DFT results

C40H24S2 [P-1], at 2 GPa by rVV10 -> volume 9.1 Å3/atom; vs measured: C40H24S2 (P-1) at ambient pressure: volume 10.57 Å³/atom (200 K, diffraction)
MgAgAlSe3 [Cc] by SevenNet-l3i5+D3(BJ) (machine-learned potential) -> volume 24.9 Å3/atom